crystal & symmetry & method & remark & highest phonon wavenumber at q = 0 (without LO–TO splitting) [cm⁻¹] & experiment \\
\hline
Pb(HCO2)(OH) & P-1 & DFT-r2SCAN & without LO-TO splitting & 3732 & - \\
Ge$_4$Si & #88 & r2SCAN+rVV10 & without LO-TO splitting & 399 & - \\
NaCl-type AgI & - & DFT-r2SCAN & without LO-TO splitting & 58 & AgI (P63mc): highest zone-centre phonon 112 cm⁻¹ (nanostructure, Raman scattering) \\
PtP$_2$I$_2$ & #14 & r2SCAN+rVV10 & without LO-TO splitting & 498 & - \\
AsTeI & #12 & r2SCAN+rVV10 & without LO-TO splitting & 218 & - \\
CdZn(SCN)$_4$ & #2 & DFT-r2SCAN & without LO-TO splitting & 2170 & - \\
Na2(NO2)(NO3) & P1 & DFT-r2SCAN & without LO-TO splitting & 1428 & - \\
CsXeF$_7$ & #198 & DFT-r2SCAN & without LO-TO splitting & 547 & - \\
RbTaB$_2$O$_6$ & #46 & DFT-r2SCAN & without LO-TO splitting & 1438 & - \\
NaH$_2$S(SeH) & #9 & DFT-r2SCAN & without LO-TO splitting & 2552 & - \\
Sr$_4$PtSe$_3$ & #221 & r2SCAN+rVV10 & without LO-TO splitting & 159 & - \\
KYO$_2$ & #166 & DFT-r2SCAN & without LO-TO splitting & 480 & - \\
Na$_2$O$_2$ & #189 & r2SCAN+rVV10 & without LO-TO splitting & 866 & highest zone-centre phonon 793 cm⁻¹ (powder, Raman spectroscopy) \\
RbBe$_2$(BO$_3$)F$_2$ & #155 & r2SCAN+rVV10 & without LO-TO splitting & 1306 & - \\
BeSnF$_4$ & #11 & DFT-r2SCAN & without LO-TO splitting & 817 & - \\
Li$_3$TiSbO$_6$ & #5 & DFT-r2SCAN & without LO-TO splitting & 664 & - \\
BeZrN$_2$ & #156 & DFT-r2SCAN & without LO-TO splitting & 871 & - \\
AlSnF$_5$ & #71 & DFT-r2SCAN & without LO-TO splitting & 607 & - \\
CdBe$_2$Br$_6$ & #25 & r2SCAN+rVV10 & without LO-TO splitting & 557 & - \\
BaTiB2O6 & Pmn21 & DFT-r2SCAN & without LO-TO splitting & 1490 & - \\
SrCa$_2$(O$_2$)$_3$ & #139 & DFT-r2SCAN & without LO-TO splitting & 946 & - \\
NbS$_2$ICl & #12 & r2SCAN+rVV10 & without LO-TO splitting & 601 & - \\
NbO2I & Pnma & r2SCAN+D4 & without LO-TO splitting & 762 & - \\
AcGaO3 & R-3c & DFT-r2SCAN & without LO-TO splitting & 719 & - \\
Y$_2$Zr$_3$O$_9$ & #2 & DFT-r2SCAN & without LO-TO splitting & 776 & - \\
LaCl$_3$ & #221 & r2SCAN+rVV10 & without LO-TO splitting & 264 & LaCl3 (P63/m): highest zone-centre phonon 217 cm⁻¹ (Raman scattering) \\
CsTaWO$_6$ & #8 & DFT-r2SCAN & without LO-TO splitting & 976 & - \\
Cs$_2$RbLuF$_6$ & #225 & DFT-r2SCAN & without LO-TO splitting & 504 & - \\
alpha-NaAlO$_2$ & - & DFT-r2SCAN & without LO-TO splitting & 682 & - \\
VO(PO4) & P4/n & DFT-r2SCAN & without LO-TO splitting & 1170 & - \\
UO$_2$(SO$_3$) & #11 & DFT-r2SCAN & without LO-TO splitting & 989 & - \\
AgScS$_2$ & #166 & DFT-r2SCAN & without LO-TO splitting & 304 & - \\